Calculations on copper(II) iodate (Cu(IO3)2) in P21, monoclinic (transition: Néel) with HSE06 fit to orders yield a MFA antiferromagnetic ordering temperature T_N by total-energy mapping with the HSE06 hybrid functional of 4 K, a θ_CW (HSE06, fit to magnetic configurations) of 1 K, a width of the magnon spectrum from mapping HSE06 energies of magnetic orders onto a spin model of 4 meV and a HSE06 magnon velocity v_m by the energy-mapping method of 1.0 km s⁻¹. Experiment gives it a Curie-Weiss temperature of -2.5 K (fitted from 8 to 300 K, by magnetic susceptibility, on a powder).
Calculations on the (010) surface of CdGa4Sb4Se in Pmn21 with r2SCAN+rVV10 yield a surface energy σ of 0.44 J m-2.
Calculations on delafossite CuScO2 in R-3m with derived from the RPA on formation and cohesion (on r2SCAN's orbitals) yield a RPA formation energy per O atom of -5.27 eV.
Calculations on Zr3NbSe8 in R-3m, rhombohedral with r2SCAN+rVV10 yield a mass density of 5.46 g/cc, an energy relative to competing phases of 51 meV atom⁻¹, an atomization energy per atom of 5.24 eV per atom and an electronic DOS g(E_F) of 0.25 per eV per atom.
With r2SCAN+U, we obtain for Mg2VO3 in C2/m, monoclinic a site magnetic moment (max.) of 2.19 μB, a magnetization of 0.00 T and a ferromagnetic stabilization energy relative to the lowest competing magnetic order of -202 meV per magnetic atom.
Calculations on Ni-diopside (CaNiSi2O6) with r2SCAN+U yield a G of 70 GPa and an E-modulus of 176 GPa.
Calculations on MgIn2Cl4 in Pbam with GW (G₀W₀@r2SCAN) yield a theoretical bandgap of 3.38 eV.
With HSE06 hybrid DFT, we obtain for NbV3O8 in Cmmm a formation energy per atom of -2.67 eV per atom.